Computed values

| Formula | Symmetry | Case | Theory | Vacuum work function [eV] | experiment |
|---|---|---|---|---|---|
| WNi2B2 | C2/m | (20-3) surface, no spin | PBEsol | 5.15 | - |
| ScPtZn2 | Fm-3m | (210) surface | r2SCAN | 4.03 | - |
| NiSi2 | Fm-3m | (311) surface, no spin | r2SCAN | 4.98 | NiSi2 (Fm-3m): work function = 5.03 eV |
| LiN4Ta3(0 1 1) slab | #58 | - | r2SCAN | 3.73 | - |
| NiPd2(0001) slab | #164 | - | r²SCAN+rVV10 | 4.71 | - |
| Mn4NbSbSnTi(1 0 3) slab | #123 | - | r2SCAN | 3.64 | - |
| BMnTc2(1 3 1) slab | #63 | - | r2SCAN | 4.53 | - |
| VRh | I41/amd | (001) surface | r2SCAN | 4.37 | - |
| VRu3Si2 | Cmcm | (132) surface | r2SCAN | 4.72 | - |
| CSb2Te2V6(0001) slab | #166 | - | PBEsol | 4.72 | - |
| TaFe4P2 | P42/mnm | (211) surface | r2SCAN | 4.47 | - |
| Mn2ZnAl3 | Pmma | (013) surface | r2SCAN | 4.37 | - |
| GeRa2(3 3 1) slab | #225 | - | r2SCAN | 2.20 | - |
| Pd3RhSe4 | P2/m | (100) surface | r2SCAN | 5.11 | - |
| BW3(01-12) slab | #167 | - | r2SCAN | 4.04 | - |
| FeMn(10-14) slab | #166 | - | r2SCAN | 4.05 | - |
| O6Pd2Ti(1 0 -1) slab | #10 | - | r2SCAN | 7.33 | - |
| CoNiB | Pnma | (001) surface | r2SCAN | 4.62 | - |
| CuRh5Y6(1 3 2) slab | #65 | - | r2SCAN | 3.44 | - |
| GaTiV(10-13) slab | #194 | - | PBEsol | 4.11 | - |
| W3Al | Pm-3n | (221) surface | r2SCAN | 4.28 | - |
| VSe2 (vanadium diselenide) | #164 | (0001) surface | LDA | 5.28 | VSe2 (P-3m1): work function = 5 eV (film, 1 layer, 300 K, synchrotron photoemission) |
| SbAs (antimony arsenide) | #166 | (0001) surface | r²SCAN+rVV10 | 4.09 | - |
| Fe3Mn(1 1 0) slab | #225 | - | r2SCAN | 4.57 | - |
| AlCrV(11-20) slab | #164 | - | r2SCAN | 4.63 | - |
| Al3Co2Mn2(1 0 5) slab | #139 | - | r2SCAN | 4.46 | - |
| Ru2P (diruthenium phosphide) | #225 | (3 3 1) surface | r2SCAN | 4.64 | - |
| Cr2Mn3(1 0 0) slab | #139 | - | r²SCAN+rVV10 | 3.80 | - |
| CoZr3(0 1 0) slab | #63 | spin polarisation off | PBEsol | 4.00 | - |
| BeNb4Si(2 1 1) slab | #124 | - | r2SCAN | 4.22 | - |
| LuCoC | P21/c | (101) surface, no spin | r2SCAN | 3.14 | - |
| Au2PdV2(0 1 3) slab | #71 | - | r2SCAN | 4.31 | - |